Calculated properties

Hf$_{2}$Sn$_{3}$S$_{2}$Se$_{8}$ in P3m1, #156 / LDA / calculated smallest direct gap 0.844 eV
Mn2AlB2 MAB phase in Cmmm, -1.2% biaxial strain in the (001) plane / PET-OMat-S (machine-learned potential) / volume 8.9 Å³ per atom [experimental value: unstrained Mn2AlB2 (Cmmm): volume 9.35 Å³/atom (diffraction)]
moganite (SiO2) in C2/c, -1.5% uniaxial strain along [100] / BKS (force field) (remark: doubtful) / energy relative to the unstrained cell 0.947 meV/atom / uniaxial stress, positive in tension -1.694 GPa
RhNi4 in I4/mmm, -2% biaxial strain in the (001) plane / r2SCAN / density of states within about 0.2 eV of the Fermi level 1.090 states/eV per atom / spin polarisation near the Fermi level -68.48 % / largest spin moment on one atom 0.871 μB / orbital moment of the most magnetic element 0.055 μB / energy relative to the unstrained cell 8.954 meV/atom / mean in-plane stress, positive in tension -6.710 GPa
HfLi4Zn in F-43m / PET-OMat-S (machine-learned potential) (remark: without LO-TO splitting) / highest zone-center phonon frequency 597 cm⁻¹
TeAsI in P2$_{1}$/m, #11 / r2SCAN+D3(BJ) / volume 32.9 Å³ per atom
CsCl-type nickel monoaluminide / PBEsol / transverse speed of sound in a polycrystal 3.614 km/s / elastic Debye temperature 529.0 K
Ag$_{7}$Co$_{3}$ in C2/m, #12 / r2SCAN / net magnetic moment 0.57 μB per atom
CsRb$_{2}$Ag$_{3}$As$_{2}$ in R-3m, #166 / LAK (remark: doubtful: it includes the strain energy of another functional's geometry) / formation energy -0.46 eV per atom
PtAg$_{3}$ in Pm-3m, #221 / PBEsol / bulk modulus 153 GPa
Mo$_{4}$SSe$_{3}$Te$_{4}$ in Cm, #8, +1.2% shear strain between [010] and [100] / rev-vdW-DF2 / hole mass (harmonic mean over directions) 1.821 m_e / energy relative to the unstrained cell 0.194 meV/atom / shear stress 0.229 GPa
CuPt-ordered InGaAs2 in R3m / PBEsol / energy relative to the Cmmm structure -370.1 meV/atom
Ag$_{2}$Cu$_{2}$Zn in R-3m, #166 / PBEsol (remark: without LO-TO splitting) / highest zone-center phonon frequency 229 cm⁻¹
chalcopyrite CdSiAs2 in I-42d / SCAN / calculated band gap 1.02 eV [experimental value: band gap 1.6 eV (chalcopyrite, 298 K)]
AgAs$_{2}$BiSe$_{6}$, two-dimensional crystal, on the lattice of AgP2BiSe6 / revTPSS / mean electron effective mass 0.16 electron masses
Mg$_{3}$Hg$_{2}$STe$_{4}$ in R3m, #160, +3% uniaxial strain along [1-100], other dimensions held / PET-OMat-S (machine-learned potential) / energy relative to the unstrained cell 5.268 meV/atom / uniaxial stress, positive in tension 1.643 GPa